Computed values

DFT (PBEsol) predicts that cubic Cu3Pt [Pm-3m] (at 9 gigapascals) (remark: doubtful) has an electron-phonon coupling constant λ of 0.115 and an electrons' mean free path at 300 K of 30.55 nm.

AM05 predicts that alpha-gallium nitride (-3% [0001] uniaxial strain) has a volume of 11 Å³/atom. When unstrained GaN (P63mc) is measured, the volume is 11.52 Å³/atom (diffraction).